Simulation summary

DFT (r2SCAN) run on WMoO6 (Cmmm) (remark: doubtful: it includes the strain energy of another functional's geometry) finished: ΔE_f = -2.11 eV/atom
DFT (PBE) run on V3Mn3B (Fd-3m, cubic) finished: ΔE_f = -0.15 eV/atom
DFT (PBEsol) run on ordered Hf0.4Zr0.6C (R-3m, rhombohedral), uniaxial [1-100] strain of -1% finished: cell parameter a = 3.262 Å, c lattice constant = 40.32 Å, density ρ = 9.208 g/cm³, mean nearest-neighbour distance = 2.306 Å, min. C–1NN distance = 2.297 Å, maximum first-shell C–neighbour separation r_max = 2.332 Å
DFT (PBEsol) run on In2Ga2PSb3 (Amm2), +0.8% biaxial strain in the (001) plane finished: volume per atom = 29.4 Å^3/atom
HSE03 run on Mg3Al2SnO8 (Cm, monoclinic) finished: computed bandgap = 4.43 eV
vdW-DF-cx run on delafossite CuYO2 (R-3m, rhombohedral) (remark: doubtful) finished: orientationally averaged effective hole mass (harmonic average) = 1.663 m₀
DFT (PBE) run on SnS, isolated sheet finished: ionization energy = 4.72 eV
DFT (PBE) run on ordered Sn1.5Ge1.5N4 (C2, monoclinic) finished: computed direct band gap = 0.505 eV
DFT (PBE) run on AuAg8In2Sb (Amm2), +1.6% biaxial strain in the (001) plane, other dimensions held finished: density of states N(E) averaged over approximately E_F ± 0.4 eV = 0.319 states/eV per atom, strain-induced change in total energy = 4.769 meV atom⁻¹, mean biaxial stress (tension positive) = 2.374 GPa
MACE-MPA-0 (machine-learned potential) run on RhNi (R-3m, rhombohedral) finished: volume per atom = 12.9 Å^3/atom
PET-OMat-S (machine-learned potential) run on CoAuGe2 (Pmn2_1, orthorhombic), uniaxial [100] strain of -1.5% finished: volume per atom = 16.0 Å^3/atom
DFT (r2SCAN) run on anti-NiAs-type NbN finished: density of states N(E) averaged over approximately E_F ± 0.2 eV = 0.181 states/eV per atom
DFT (PBEsol) run on Y2Se2HI (Pmm2, orthorhombic), +1.5% isotropic strain within the (010) plane finished: volume per atom = 23.9 Å^3/atom
HSEsol run on LaBiAl2O6 (I-42m, tetragonal) finished: computed bandgap = 3.61 eV
DFT (PBEsol) run on calcite-type NiCO3, shear strain of +4.5% between the [11-20] and [1-100] directions finished: net spin moment = 0.00 Bohr magnetons per atom
PET-MAD-S 1.6 (machine-learned potential) run on SrPbZrTiO6 (Pmm2, orthorhombic), uniaxial [001] strain of -1.5% finished: strain-induced change in total energy = 0.986 meV atom⁻¹, axial stress under uniaxial loading (tensile positive) = -1.704 GPa
DFT (LDA) run on Al2Cu (P-3m1, trigonal) finished: density of states N(E) averaged over approximately E_F ± 0.2 eV = 0.218 states/eV per atom, average Fermi velocity = 10.67 10⁵ m/s
PET-MAD-S 1.6 (machine-learned potential) run on RbAu3S2 (C2/m) (remark: without LO-TO splitting) finished: highest optical phonon frequency at Γ = 380 cm⁻¹
DFT (LDA) run on ordered Ge0.25Si0.75 (R3m, rhombohedral) finished: volume per atom = 20.1 Å^3/atom
DFT (LDA) run on Au4Ag5Sn3 (P3m1) finished: density of states N(E) averaged over approximately E_F ± 0.4 eV = 0.235 states/eV per atom
DFT (PBE) run on rock-salt CaO (Fm-3m, cubic) finished: volume per atom = 14.1 Å^3/atom [experimental value: volume = 13.95 Å³/atom (298 K, diffraction)]
rVV10 run on Heusler LiAg2In (Fm-3m, cubic) finished: density of states N(E) averaged over approximately E_F ± 0.2 eV = 0.293 states/eV per atom, average Fermi velocity = 12.02 10⁵ m/s
DFT (PBE) run on GaBAsSb (Pmm2, orthorhombic), uniaxial [100] strain of +3% finished: maximum first-shell As–neighbour separation r_max = 2.450 Å, mean ε_trans = -0.538 %
DFT (LDA) run on TiSiC2 (P3m1), at 6 GPa finished: average electron effective mass = 0.88 m₀
PBEsol+D3 run on ordered TlAlS0.5Se1.5 (P3m1, trigonal), uniaxially strained by -2.4% along [1-100], zero transverse strain (remark: doubtful) finished: average electron effective mass = 0.37 m₀
optB88-vdW run on BeZnSeTe (P3m1, trigonal) finished: volume per atom = 23.2 Å^3/atom
MACE-MPA-0 (machine-learned potential) run on ordered Ga0.75Al0.25As (Cm, monoclinic), -3% isotropic strain within the (010) plane finished: volume per atom = 22.9 Å^3/atom
PET-OMat-S+D3(BJ) (machine-learned potential) run on RuNiGe2 (Pmn2_1, orthorhombic) finished: ΔE_f = -0.31 eV/atom
SevenNet-l3i5 (machine-learned potential) run on Hf3SnO8 (P-4m2) finished: volume per atom = 11.5 Å^3/atom
DFT (r2SCAN) run on GeSi5 (P3m1, trigonal) finished: G_VRH = 67.54 GPa, E_Hill = 163.4 GPa, C11 = 192.2 GPa, C12 = 49.86 GPa, C13 = 39.79 GPa
DFT (PBE) run on CdCo2O3 (C2/m), -1% biaxial strain in the (001) plane finished: density of states N(E) averaged over approximately E_F ± 0.4 eV = 0.650 states/eV per atom, largest local magnetic moment (spin contribution) = 2.356 Bohr magnetons, strain-induced change in total energy = 1.875 meV atom⁻¹, mean biaxial stress (tension positive) = -2.304 GPa
vdW-DF run on ordered Sc0.25Al0.25Ga0.5N (R3m, rhombohedral), +0.8% isotropic strain within the (0001) plane finished: volume per atom = 10.4 Å^3/atom